DFT results

| compound | symmetry | system | functional | remark | result | measured |
|---|---|---|---|---|---|---|
| 2H-SiC | - | uniaxially strained by -1.5% along [0001] | PBEsol | without LO-TO splitting | highest-frequency Γ mode without LO–TO splitting 849 1/cm | unstrained SiC (3C (zinc blende), F-43m): highest zone-centre phonon = 797.5 cm⁻¹ (292 K, FTIR reflectance) |
| Ta-Rh-Co compound TaRhCo2 | P4/mmm, #123 | +1.5% equibiaxial strain in (100) | PBE | - | average volume per atom 13.2 Å3/atom | - |